We ran HSE06@PBE on InS (P63/mmc) and found that its calculated minimum direct band gap is 1.599 eV. Experiment gives InS (orthorhombic, Pnnm) a smallest direct gap of 2.58 eV (single crystal, 10 K, optical absorption).

When the alpha-quartz SiO2 (0001) surface (9.2 Å thin film) is calculated with SCAN, the calculated minimum direct band gap is 4.167 eV. In experiments on bulk SiO2 (P42/mnm), the optical gap is 8.75 eV (single crystal, 290 K, optical absorption threshold).

When a sheet of α-SnS (Pnma) (5 layers) is calculated with HSE06@PBE (remark: doubtful), the calculated minimum direct band gap is 1.542 eV. Experimentally, bulk SnS (orthorhombic, Pnma) has a smallest direct gap of 1.3 eV.

We ran DFT-PBEsol on the (11-20) surface of CuPt-ordered GaAlAs2 (R3m) (16.1 Å film) and found that its calculated minimum direct band gap is 1.139 eV.